DFT results

At the PET-OMAD-S (machine-learned potential) level, monoclinic ZrSnS4 (P2/m, monoclinic) (remark: doubtful: it includes the strain energy of another functional's geometry) shows a formation energy per atom of -0.95 eV/atom.

At the LDA level, trigonal Ga2SeS (P-3m1, trigonal) (remark: doubtful: it includes the strain energy of another functional's geometry) shows a formation energy per atom of -0.62 eV/atom.

At the PBE+D3 level, trigonal InGa3Se4 (P3m1, trigonal) shows a formation energy per atom of -0.57 eV/atom.

According to PET-OMat-S (machine-learned potential), trigonal CrMoN2 (P-3m1, trigonal) has a formation energy per atom of -0.51 eV/atom.

According to PBEsol, cubic MgZn3O4 (Pm-3m, cubic) has a formation energy per atom of -1.72 eV/atom.

According to PBE, orthorhombic PrNiP4 (Pbam, orthorhombic) has a formation energy per atom of -0.50 eV/atom.

At the rev-vdW-DF2 level, rhombohedral GeBiSbS4 (R3m, rhombohedral) shows a formation energy per atom of -0.14 eV/atom.

According to MACE-MPA-0 (machine-learned potential), rhombohedral BiGaN2 (R-3m, rhombohedral) has a formation energy per atom of 0.49 eV/atom.

According to MACE-MPA-0 (machine-learned potential), trigonal HfZrTaN3 (P-3m1, trigonal) has a formation energy per atom of -1.52 eV/atom.

At the PET-OMat-S (machine-learned potential) level, TiTa6 (R-3) shows a formation energy per atom of 0.02 eV/atom.

At the PBEsol level, antiperovskite La3InO (Pm-3m) shows a formation energy per atom of -1.50 eV/atom.

At the SevenNet-l3i5+D3(BJ) (machine-learned potential) level, rhombohedral KNbSe3 (R3m, rhombohedral) shows a formation energy per atom of -0.77 eV/atom.

At the LDA level, MnCr2O4 (I41md) shows a formation energy per atom of -1.98 eV/atom.

At the LAK level, monoclinic tantalum(V) oxide (Cm, monoclinic) (remark: doubtful: it includes the strain energy of another functional's geometry) shows a formation energy per atom of -3.14 eV/atom. When Ta2O5 (phase not stated) is measured, the formation enthalpy is -2060 kJ/mol, or -3.05 eV/atom.

At the PBE level, hexagonal BaSrTi2S6 (P-6m2, hexagonal) shows a formation energy per atom of -1.62 eV/atom.

At the PBEsol level, monoclinic PbHg3Se2Te2 (Cm, monoclinic) shows a formation energy per atom of -0.15 eV/atom.

According to rev-vdW-DF2, trigonal VWSSe3 (P3m1, trigonal) has a formation energy per atom of -0.59 eV/atom.

At the revTPSS level, RhNi2AgAl4 (P4/mmm) (remark: doubtful: it includes the strain energy of another functional's geometry) shows a formation energy per atom of -0.54 eV/atom.

At the r2SCAN level, GeZnO2 (Pmn21) (remark: doubtful: it includes the strain energy of another functional's geometry) shows a formation energy per atom of -1.27 eV/atom.

According to PET-OMat-S (machine-learned potential), GaSnTe2 (P4/mmm) has a formation energy per atom of -0.22 eV/atom.

At the r2SCAN level, tetragonal yttrium tantalate (I-4m2, tetragonal) shows a formation energy per atom of -3.50 eV/atom. Experiment gives YTaO4 (M' monoclinic, P2/c) a formation enthalpy of -2067 kJ/mol, or -3.571 eV/atom (powder, 298 K, oxide melt solution calorimetry with literature oxide enthalpies).

According to MACE-MPA-0 (machine-learned potential), TaWS4 (P-6m2) (remark: doubtful: it includes the strain energy of another functional's geometry) has a formation energy per atom of -0.89 eV/atom.

According to PET-OMat-S (machine-learned potential), rhombohedral Mg5Hg3S4Se4 (R3m, rhombohedral) has a formation energy per atom of -0.88 eV/atom.

At the PBEsol level, cubic Ba2PtCdC6 (Fm-3m, cubic) shows a formation energy per atom of 2.03 eV/atom.